- orthorhombic Y₂OS₂ (Cmc2₁, no. 36): HSE06+D3(BJ) calculated band gap E_g 3.16 eV
- wurtzite InSb (P63mc), +3.6% shear strain between [1-100] and [0001]: HSE06 (remark: doubtful: the gap is so narrow that the bands may be crossed or inverted) calculated lowest direct bandgap 0.157 eV; vs expt.: unstrained InSb (F-43m): band gap = 0.16 eV